When Li₂SiS₃ (space group Cmc2₁) (element: Li, temperature: 700, vacancies: 2) is calculated with PET-MAD, by classical dynamics (remark: from a line fitted to a curved Arrhenius plot), the activation energy of Li's diffusion with 2% of its sites empty, in dynamics under a universal potential is 0.81 eV.
We ran r²SCAN on La₃RuSi₃ (space group C2/m) (remark: the magnetic order is undecided) and found that its largest atomic moment is 0.18 μB, its magnetisation is 0.00 T, its size of the spin polarisation at Fermi level is 0.00 % and its lead of parallel spins over the best other order is 0.0 meV per magnetic atom.
When Fe₃Cd₂ (space group R3̄m) is calculated with r²SCAN, the largest atomic moment is 2.84 μB, the magnetisation is 0.00 T, the size of the spin polarisation at Fermi level is 0.00 % and the lead of parallel spins over the best other order is -5 meV per magnetic atom.
When the BaThN₂(101̄4) surface (space group R3̄m) is calculated with r²SCAN, the surface energy is 0.5 J/m2.
We ran r²SCAN on W₃P (space group I4̄2m) and found that its shear modulus is 115 GPa and its Young's modulus is 307 GPa.
When SrCa₃Pt (space group Cmmm) is calculated with r²SCAN, the formation energy is -0.5 eV/atom.
We ran r²SCAN on Nb₂CrB₂ (space group P4/mbm) (remark: the magnetic order is undecided) and found that its net magnetic moment is 0.0 μB/atom.
We ran vdW-DF-cx on ScAsTe (space group Pnma) and found that its volume is 22 Å³/atom.
When Ga2Se5 (space group C2/m) is calculated with HSE, the calculated band gap is 1.7 eV.
When CaB₂C₆ (space group Fmm2) is calculated with r²SCAN, the density is 2.17 g/cm³, the energy above competing phases is 42 meV/atom and the cohesive energy is 6.89 eV/atom.
We ran r²SCAN on the SrGe(BO₃)₂(101̄4) surface (space group R3̄) and found that its surface energy is 0.7 J/m2.
We ran r²SCAN on the (100) surface of AgBi5S8 (space group F-43m) and found that its surface energy is 0.3 J/m2.
We ran r2SCAN+U on the (041) facet of barium manganese fluoride (BaMnF₄) (space group Cmc2₁) and found that its surface energy is 0.5 J/m2.
We ran r²SCAN on the (110) surface of PdAg4Au4 (space group I4/mmm) and found that its surface energy is 1.1 J/m2.
When MnBe₂ (space group P6₃/mmc) is calculated with r²SCAN, the volume is 9 Å³/atom.
When BiSiTe₃ (space group P3̄1m) is calculated with r2SCAN+rVV10, the shear modulus is 13 GPa and the Young's modulus is 32 GPa.
We ran r2SCAN+U on K₄CoMo₃O₁₂ (space group P1̄) and found that its net magnetic moment is 0.0 μB/atom.
We ran r²SCAN on the Fe₈Co(631) surface (space group I4/mmm) and found that its work function is 4.1 eV.
When Mn₂FeCr₃O₈ (space group R3̄m) (temperature: 300) is calculated with r2SCAN+U (remark: without scattering by spins), the lattice thermal conductivity in its best direction at 300 K by the Boltzmann equation in r2SCAN+U is 26.19 W/(m K), the mean lattice thermal conductivity with one isotope of each element at 300 K by the Boltzmann equation in r2SCAN+U is 26.26 W/(m K), the lattice thermal conductivity along a at 300 K by the Boltzmann equation in r2SCAN+U is 26.15 W/(m K), the lattice thermal conductivity along b at 300 K by the Boltzmann equation in r2SCAN+U is 26.15 W/(m K) and the lattice thermal conductivity along c at 300 K by the Boltzmann equation in r2SCAN+U is 26.19 W/(m K).
When CdInSbTe (space group Pmn2₁) is calculated with r2SCAN+rVV10, the shear modulus is 17 GPa and the Young's modulus is 46 GPa.
When LiNd2RuO6 (space group P21/c) is calculated with r2SCAN+rVV10 (remark: 4f moments left out), the largest atomic moment is 1.55 μB, the magnetisation is 0.00 T and the lead of parallel spins over the best other order is -18 meV per magnetic atom.
When Rb₃BS₃ (space group P2₁/c) is calculated with diffusion Monte Carlo on cohesion (with LDA's fixed nodes), the cohesive energy by diffusion Monte Carlo is 3.73 eV per atom.
We ran r²SCAN on the CrIr₃(221) surface (space group Pm3̄m) and found that its surface energy is 2.9 J/m2.
We ran r2SCAN+U on MgW₂O₆ (space group Pmn2₁) and found that its density is 7.78 g/cm³ and its energy above competing phases is 133 meV/atom.
When ilmenite-type lithium metaarsenate is calculated with HSE, the calculated band gap is 5.9 eV.
When Th₂PtP₂ (space group P6₃/mmc) is calculated with r²SCAN, the formation energy is -1.6 eV/atom.
We ran HSEsol on RbNaPbO₃ (space group Cmcm) and found that its formation energy is -1.2 eV/atom.
When CuMgP2O7 (space group P-1) is calculated with r2SCAN+U, the shear modulus is 64 GPa and the Young's modulus is 163 GPa.
We ran r2SCAN+U+rVV10 on MnIn₂I₈ (space group C2/c) and found that its density is 4.81 g/cm³ and its energy above competing phases is 24 meV/atom.
When the (20-21) surface of Sc2SnN (space group P63/mmc) is calculated with r2SCAN+rVV10, the surface energy is 1.5 J/m2.
We ran the relaxation of a second structure type (r2SCAN+rVV10) on RbZnBi (space group P63/mmc) and found that its calculated change of the functional's gap to the half-Heusler form is 0.00 eV and its change of volume to the half-Heusler form is -9.1 %.
As measured, LiInSe2 (Pna21) has a band gap of 2.83 eV (300 K, UV-vis-NIR transmission) and a band gap of 2.83 eV (298 K). We ran HSE on chalcopyrite lithium indium selenide and found that its calculated least direct gap is 2.57 eV and its calculated band gap with spin-orbit coupling is 2.45 eV.